First-principles data

vdW-DF2 run on SiPSe3 in P21/c (remark: doubtful: it relaxed to a cell whose proportions differ from the given one's by over 8%) finished: V/N = 28.0 A^3/atom
PBE run on Ti3Sb in Pm-3n, -2% uniaxial strain along [110] finished: V/N = 17.7 A^3/atom; vs lab value: unstrained Ti3Sb (Pm-3n): volume 17.76 Å³/atom (diffraction)
r2SCAN run on Rb2Co6O7 in Pnnm finished: largest local spin magnetic moment μ_spin = 2.560 Bohr magnetons
PET-OMat-S (machine-learned potential) run on ordered Zr0.5Ti0.5Si2 in F222, uniaxially strained by +2.4% along [100], zero transverse strain finished: strain energy per atom = 7.193 meV per atom, uniaxial stress (tension positive) = 6.000 GPa
MS2 run on ordered YGa0.5In0.5N2 in I-4m2, cell parameters taken from Y2ScInN4 (remark: doubtful) finished: hole eff. mass (directional harmonic avg.) = 0.626 m_0
PBE+D3(BJ) run on As2ScB3N6 in P3m1 finished: density = 3.825 g/cm³, avg. NN distance rNN = 1.752 Å, a = 2.701 Å, unit-cell edge length c = 21.39 Å, average Sc-site bond length (3 nearest neighbors) = 1.972 Å
PW91 run on PbSrSn2O6 in Fm-3m finished: me* = 0.21 m_0
PBEsol run on ordered SnS1.25Se0.75, sheet, strained +1.2% along both in-plane axes (remark: doubtful) finished: E_vac − E_CBM = 5.25 eV